RbLi2CuS2 [I4/mmm] was studied in optB88-vdW, where its V/N equals 22.0 A^3/atom.
Within HSE06 hybrid DFT, SrAlLaIn [P4mm] is found to have a V/N of 30.6 A^3/atom.
In6As5Sb [#115] was studied in DFT (PBEsol), where its V/N equals 29.2 A^3/atom.
TiRu2Pt2Al3 [#99] was studied in HSE06 hybrid DFT, where its V/N equals 14.0 A^3/atom.
SrAgIn2Ge [#107] was studied in MS-B86bl, where its V/N equals 25.1 A^3/atom.
Within DFT-LDA, MgI2 [#166] is found to have a V/N of 32.2 A^3/atom. As measured, MgI2 (P-3m1) has a volume of 34.18 Å³/atom (150 K, diffraction).
Within DFT (PBEsol), CsRbAg2Se2 [#99] is found to have a V/N of 28.3 A^3/atom.
K4SeSO6 [#156] (-2% (0001) biaxial strain) was studied in r²SCAN+D3(BJ), where its V/N equals 17.6 A^3/atom.